Simulation summary

r2SCAN predicts that Ti3Pd2PtGe2Si [#38] (uniaxial [001] strain of +2%) has a V/N of 15.4 Å^3/atom.

r2SCAN gives Ge2Sn4Se5Te [#156] a V/N of 27.2 Å^3/atom.

MACE-MPA-0+D3(BJ) (machine-learned potential) gives CdPbHg4Se2Te4 [#5] (remark: doubtful: it relaxed to a cell whose proportions differ from the given one's by over 8%) a V/N of 29.9 Å^3/atom.

PET-OMat-S (machine-learned potential) gives HfSc3Zn2Al6 [#160] a V/N of 17.6 Å^3/atom.

PBEsol predicts that Ag4In3SbO4S4 [#107] has a V/N of 16.2 Å^3/atom.

r2SCAN predicts that Mg3Cd3S4Se2 [#156] (biaxially strained by +1.5% in the (0001) plane) has a V/N of 25.6 Å^3/atom.

LDA gives L10 CoPt [P4/mmm] (+4.5% biaxial strain in the (001) plane) a V/N of 13.0 Å^3/atom. Experiment gives unstrained CoPt (P4/mmm) a volume of 13.34 Å³/atom (diffraction).

rev-vdW-DF2 predicts that AgAuCl4 [C2/m] (+3% uniaxial strain along [001]) has a V/N of 26.6 Å^3/atom. Measurements on unstrained AgAuCl4 (C2/c) find a volume of 24.88 Å³/atom (diffraction).

r2SCAN gives PdTe5 [#12] (biaxially strained by -2% in the (001) plane) a V/N of 29.2 Å^3/atom.

r2SCAN+D3(BJ) predicts that Li3LaAs2 [#164] has a V/N of 18.9 Å^3/atom.

PBEsol gives Cd5Zn2Se7 [#160] a V/N of 26.5 Å^3/atom.

SevenNet-0 (machine-learned potential) gives LaCuO2 [#194] a V/N of 18.3 Å^3/atom. When LaCuO2 (R-3m) is measured, the volume is 18.10 Å³/atom (diffraction).

PBEsol gives ErCoC [#131] (uniaxial [100] strain of +0.8%) a V/N of 14.3 Å^3/atom.

PBEsol predicts that AuCu2GaS4 [#121] (biaxially strained by +1% in the (001) plane) has a V/N of 19.1 Å^3/atom.

PBEsol gives CdCu7O8 [P3m1] (-0.5% biaxial strain in the (0001) plane) a V/N of 11.5 Å^3/atom.

vdW-DF-cx gives PdCrTe4 [#10] a V/N of 25.2 Å^3/atom.

PET-OMat-S (machine-learned potential) gives IrCu11 [C2/m] a V/N of 12.1 Å^3/atom.

HSE06 gives Mg5RhCu [P4/mmm] a V/N of 19.2 Å^3/atom.

PBEsol gives SrCa3Pt2Pd [#160] (R3m ordering, 50% unlike pairs) a V/N of 24.2 Å^3/atom.

MACE-MPA-0 (machine-learned potential) gives Fe7Pb7F34 [C2/m] (remark: not the ground state) a V/N of 15.4 Å^3/atom. Experiment gives Fe7Pb7F34 (C2/m) a volume of 14.24 Å³/atom (diffraction).

SG4 predicts that ordered Si0.5Sn0.5 [#164] (uniaxial [11-20] strain of +2%) has a V/N of 26.9 Å^3/atom.

vdW-DF3-opt2 predicts that NaAu3ZrTe4 [#111] has a V/N of 30.3 Å^3/atom.

HSE06+D3 predicts that C10H9IN2O [P-1] has a V/N of 11.0 Å^3/atom.

PBEsol predicts that In5N2As2Sb [Cm] has a V/N of 23.1 Å^3/atom.

r2SCAN gives Li2Ta2SeTe3 [#156] (under 4 GPa pressure) a V/N of 20.3 Å^3/atom.

LAK predicts that LaZrNO2 [#51] has a V/N of 14.8 Å^3/atom.

PET-OMAD-S (machine-learned potential) predicts that SrCaMg2Cu4 [P4/mmm] (+2% uniaxial strain along [100]) has a V/N of 19.3 Å^3/atom.

r2SCAN+rVV10 gives Mg3Sn4GeO8 [#6] (under 6 GPa pressure) a V/N of 13.8 Å^3/atom.

PBEsol predicts that FeVO4 [#65] (remark: doubtful) has a V/N of 9.1 Å^3/atom. In the lab, FeVO4 (Cmcm) shows a volume of 11.86 Å³/atom (diffraction).

HSE06 predicts that Ca3In2As4 [#12] has a V/N of 25.7 Å^3/atom.

PBEsol gives La2WO6 [#31] (biaxially strained by -2.25% in the (001) plane) a V/N of 14.4 Å^3/atom. Experiment gives unstrained La2WO6 (Pmn21) a volume of 15.04 Å³/atom (298 K, diffraction).

HSE06+D3 predicts that InGaTeS [#6] (Pm ordering, 0% unlike pairs) has a V/N of 29.1 Å^3/atom.